Within r2SCAN+rVV10, Fr2KHoCl6 (space group Fm-3m) is found to have a V/N of 34.0 Å³/atom.

NaLiBeF4 (space group Pnma) was studied in DFT-r2SCAN, where its V/N equals 10.8 Å³/atom.

Ba3Si3ON5Cl (space group Cc) was studied in DFT-r2SCAN, where its V/N equals 16.7 Å³/atom.

Mg3Rh2Ag3 (space group P-62m) was studied in DFT-r2SCAN, where its V/N equals 16.9 Å³/atom.

Y3NiRu (space group Pmmn) was studied in DFT-r2SCAN, where its V/N equals 22.8 Å³/atom.

Within r2SCAN+U, K3CuNi2F9 (space group C2/m) is found to have a V/N of 13.0 Å³/atom.

Sr8Rh2P (space group C2/m) was studied in DFT-r2SCAN, where its V/N equals 39.8 Å³/atom.

In2Ga6Sn (space group P-3m1) was studied in DFT-r2SCAN, where its V/N equals 21.5 Å³/atom.

Sr8RuIr3O16 (space group I-4) was studied in DFT-r2SCAN, where its V/N equals 13.8 Å³/atom.

Within DFT-r2SCAN, Cr2AlB6 (space group P6/mmm) is found to have a V/N of 7.9 Å³/atom.

Sr5N2Se2 (space group C2/m) was studied in r2SCAN+rVV10, where its V/N equals 26.1 Å³/atom.

Within r2SCAN+rVV10, C12H12Dy2N2O16 (space group P-1) is found to have a V/N of 9.7 Å³/atom. When C12H12Dy2N2O16 (P-1) is measured, the volume is 10.18 Å³/atom (298 K, diffraction).

Within r2SCAN+U, Mn2Sb2O7 (space group Fd-3m) is found to have a V/N of 11.9 Å³/atom. As measured, Mn2Sb2O7 (P3121) has a volume of 11.81 Å³/atom (diffraction).

Within r2SCAN+rVV10, C14H18Br2N2Pd (space group P-1) is found to have a V/N of 9.9 Å³/atom. In experiments on it, the volume is 10.39 Å³/atom (100 K, diffraction).

Within r2SCAN+rVV10, TlSbCl4 (space group P21/c) is found to have a V/N of 28.1 Å³/atom.

YPd7Si2 (space group I4/mmm) was studied in DFT-r2SCAN, where its V/N equals 16.1 Å³/atom.

Cs3YTh2Se6 (space group C2/m) was studied in r2SCAN+rVV10, where its V/N equals 32.8 Å³/atom.

Within DFT-r2SCAN, Sr2Rh5Bi4 (space group Fmmm) is found to have a V/N of 23.8 Å³/atom.

Within r2SCAN+U, Rb2KVF6 (space group C2/m) is found to have a V/N of 17.4 Å³/atom. In experiments on Rb2KVF6 (Fm-3m), the volume is 17.36 Å³/atom (diffraction).

Rb2UBr2Cl4 (space group C2/m) was studied in r2SCAN+U, where its V/N equals 34.6 Å³/atom.

Within r2SCAN+rVV10, C18H14N4O3 (space group P-1) is found to have a V/N of 9.7 Å³/atom.

Within r2SCAN+U, Ba2Cu2NiF12 (space group P-1) is found to have a V/N of 13.2 Å³/atom.

Ba3Pt (space group Cmmm) was studied in r2SCAN+rVV10, where its V/N equals 50.1 Å³/atom.

HfTi12Sn3 (space group Pmmm) was studied in DFT-r2SCAN, where its V/N equals 18.3 Å³/atom.